{"formula": "γ-Si3N4", "sg": "Fd-3m", "xc": "DFT (PBEsol)", "remark": "without LO-TO splitting", "highest zone-center phonon frequency [cm-1]": 955, "measured": "Si3N4 (P63/m): highest zone-centre phonon 1047 cm⁻¹ (Raman)"}
{"formula": "chalcopyrite ZnGeP2", "sg": "I-42d", "case": "+2.4% biaxial strain in the (001) plane", "xc": "r2SCAN meta-GGA", "strain normal to the (001) plane [%]": -2.120}
{"formula": "SiP", "sg": "R-3m", "case": "-1% biaxial strain in the (0001) plane", "xc": "DFT-LDA", "computed smallest direct gap [eV]": 1.951, "measured": "unstrained SiP (Cmc21): band gap 1.71 eV"}
{"formula": "NiPdSi4", "sg": "P4/mmm", "xc": "HSE06 hybrid DFT", "computed band gap [eV]": 0.00}